Calculated properties

| compound | space group | case | measured | theory | remark | result |
|---|---|---|---|---|---|---|
| Pd7Hg | Fm-3m | - | - | GFN1-xTB (tight binding) | - | longitudinal sound speed in the polycrystalline material 3.456 km s⁻¹; polycrystalline transverse sound velocity 1.225 km s⁻¹; Debye temperature from elastic constants 165.4 K |
| In2B3NSb4 | R3m | - | - | r2SCAN | - | V/N 20.6 A^3/atom |
| VPt7 | Fm-3m | external pressure of 8 GPa | - | optPBE-vdW | - | density of states within about 0.2 eV of the Fermi energy 1.459 states/eV per atom; spin polarization P close to the Fermi level 27.79 %; largest local magnetic moment (spin contribution) 1.405 μ_B |
| Ti6In2C | Fm-3m | - | - | r2SCAN | - | magnetization M 0.61 μB per atom |
| C3H6N8O6 | P-1 | external pressure of 2 GPa | - | HSE06+D3(BJ) | - | m_e* 6.27 m_e |
| LuNiIn2 | Cmcm | +1.2% (001) biaxial strain | - | r2SCAN | - | longest In–neighbour distance in the first coordination sphere 3.390 Å; out-of-plane strain normal to (001) -1.396 % |
| Ca3Zn | Cmcm | - | - | r2SCAN | - | density of states within about 0.2 eV of the Fermi energy 0.990 states/eV per atom |
| YTeS | Cm | - | - | r2SCAN | doubtful | hole effective mass (harmonic mean over directions) 1.042 m_e |
| Zr3CoPd2Ge3 | Amm2 | - | - | r2SCAN | - | calculated density 8.507 g cm⁻³; mean NN distance 2.561 Å; a 3.887 Å; lattice parameter b 11.77 Å; c lattice constant 6.513 Å; avg. 1NN shell distance (Zr site) 3.083 Å |
| HfTiTa2Si8 | P2 | - | - | PET-OMat-S (machine-learned potential) | - | V/N 14.9 A^3/atom |
| NaBiPb2O6 | C2/m | - | - | MACE-MPA-0 (machine-learned potential) | without LO-TO splitting | top zone-centre optical mode 493 1/cm |
| As4Se2S3 | C2/c | uniaxial strain ε = -1.2% along [100] | - | r2SCAN+D3(BJ) | - | median optical transition energy E_med 4.005 eV; total energy per atom referenced to zero strain 0.765 meV/atom; σ (uniaxial, tension positive) -0.757 GPa |
| NbSnSe4 | - | free-standing 2D crystal, in-plane ε_xx = ε_yy = +1% | - | PBEsol | - | density of states within about 0.2 eV of the Fermi energy 0.450 states/eV per atom; total energy per atom referenced to zero strain 1.674 meV/atom; mean in-plane 2D stress (positive = tensile) 0.701 N/m |
| SrMnIn3 | Pm-3m | +2% uniaxial strain along [001] | - | r2SCAN+rVV10 | - | largest local magnetic moment (spin contribution) 3.253 μ_B |
| Sr2Pd4ZnSi3 | P-4m2 | - | - | HSE06 | - | calculated band gap 0.00 eV |
| Cs2InBr5 | P4/mmm | - | - | LDA | - | lowest optical phonon frequency at Γ (imaginary shown as negative) 33.38 1/cm |
| NaScTe2 | R-3m | - | - | r2SCAN | - | C13 19.70 GPa; C33 52.76 GPa; C44 20.44 GPa; Poisson's ratio (Voigt–Reuss–Hill average) 0.238; longitudinal sound speed in the polycrystalline material 3.755 km s⁻¹; polycrystalline transverse sound velocity 2.203 km s⁻¹ |
| Ga2S3 | R-3m | at 4.5 GPa | Ga2S3 (Cc) at ambient pressure: band gap 3.4 eV | MS-B86bl | doubtful: the gap is so narrow that the bands may be crossed or inverted | calculated minimum direct energy gap 0.738 eV |
| monoclinic AgCNS | - | -1.5% (100) biaxial strain | - | r2SCAN | - | m_e* 0.77 m_e |
| H4MnO2Cl2 | C2/m | uniaxial strain ε = -3% along [001] | - | HSE06 | not the ground state | magnetization M 0.56 μB per atom |
| InNi5 | P-62m | - | - | PBEsol | - | magnetization M 0.22 μB per atom |
| chalcopyrite ZnSnAs2 | I-42d | +1.6% uniaxial strain along [110] | - | PET-OMAD-S (machine-learned potential) | - | total energy per atom referenced to zero strain 1.434 meV/atom; σ (uniaxial, tension positive) 1.167 GPa |
| Ag4SiGeS6 | P1 | uniaxial strain ε = +1% along [100] | - | PBEsol | - | m_e* 0.15 m_e |
| Zr2CdN | Cmcm | cell parameters taken from Zr2ZnN | - | rev-vdW-DF2 | - | density of states within about 0.2 eV of the Fermi energy 0.487 states/eV per atom |
| NiTe2O6F2 | P-3 | - | - | rev-vdW-DF2 | - | heat of formation -1.03 eV atom⁻¹ |
| CuMnO2 | P-1 | +1% biaxial strain in the (001) plane | unstrained CuMnO2 (triclinic low-temperature crednerite (C-1 setting), P-1): ordered moment 3.03 μB (for Mn, 4 K, neutron powder diffraction) | SCAN | - | largest local magnetic moment (spin contribution) 3.676 μ_B |
| AgInGa5 | P4/mmm | +2.4% biaxial strain in the (110) plane, other dimensions held | - | r2SCAN | doubtful | total energy per atom referenced to zero strain 5.959 meV/atom |
| VAs2 | I4/mmm | - | - | PBEsol | - | V/N 14.8 A^3/atom |
| C8H5ClN4 | P-1 | +1% biaxial strain in (001), no Poisson relaxation | - | rVV10 | - | hole effective mass (harmonic mean over directions) 2.120 m_e; total energy per atom referenced to zero strain 0.232 meV/atom; mean in-plane stress (negative in compression) 0.336 GPa |
| Fe3CoMnNi | P4mm | - | - | PBEsol | - | density of states within about 0.2 eV of the Fermi energy 1.333 states/eV per atom; spin polarization P close to the Fermi level -24.41 %; largest local magnetic moment (spin contribution) 2.716 μ_B |
| Ag3AsSe3 | R3c | - | volume 23.06 Å³/atom (diffraction) | r2SCAN | - | V/N 23.9 A^3/atom |
| GeSe2 | Fdd2 | +2.4% (100) biaxial strain | - | r2SCAN | - | V/N 31.4 A^3/atom |